Calculations on yttrium zirconate pyrochlore with SevenNet-0+D3(BJ) (machine-learned potential) yield an E_form of -3.5 eV atom⁻¹. Experiment gives Y2Zr2O7 (Fm-3m) a formation enthalpy of -985.18 kcal/mol (298 K).
With DFT-PBEsol, we obtain for CuZr2 (I4/mmm) an E_form of -0.1 eV atom⁻¹. In the lab, it shows a formation enthalpy of -33 kJ/mol (by calorimetry).
With DFT-PBE, we obtain for Au2CuSn3 (P-3m1) an E_form of -0.2 eV atom⁻¹.
Calculations on In2SeS (Cm) with PBE+D3(BJ) yield an E_form of -0.5 eV atom⁻¹.
With DFT-PBEsol, we obtain for K2NaScF6 (P4/mmm) (remark: doubtful: it includes the strain energy of another functional's geometry) an E_form of -3.2 eV atom⁻¹.
Calculations on Zr8C3N5 (Cmm2) with PET-OMAD-S (machine-learned potential) yield an E_form of -1.6 eV atom⁻¹.
With DFT-r2SCAN, we obtain for La3AgGeS7 (P63) an E_form of -1.8 eV atom⁻¹.
Calculations on GaAlNP (P3m1) with DFT-PBEsol yield an E_form of -0.5 eV atom⁻¹.
Calculations on InGaSeTe (R3m) with DFT-PBEsol (remark: doubtful: it includes the strain energy of another functional's geometry) yield an E_form of -0.3 eV atom⁻¹.
Calculations on Ta3GeSi5 (C2) with PET-OMat-S (machine-learned potential) yield an E_form of -0.4 eV atom⁻¹.
Calculations on Lu2Zn17 (R-3m) with LAK (remark: doubtful: it includes the strain energy of another functional's geometry) yield an E_form of -0.2 eV atom⁻¹.
With SevenNet-l3i5 (machine-learned potential), we obtain for Y2HfZrO7 (Imma) an E_form of -3.5 eV atom⁻¹.
Calculations on willemite-II silicon nitride (I-43d) with SevenNet-0 (machine-learned potential) yield an E_form of -1.1 eV atom⁻¹. In the lab, Si3N4 (phase not stated) shows a formation enthalpy of -787.8 kJ/mol (298.15 K).
Calculations on AsPV2O8 (Amm2) with DFT-PBE yield an E_form of -1.8 eV atom⁻¹.
With SCAN, we obtain for Mo6CoIr (Pm-3) (remark: doubtful: it includes the strain energy of another functional's geometry) an E_form of 0.0 eV atom⁻¹.
With DFT (LDA), we obtain for Y2Sc2InN5 (I4/mmm) (remark: doubtful: it includes the strain energy of another functional's geometry) an E_form of -1.7 eV atom⁻¹.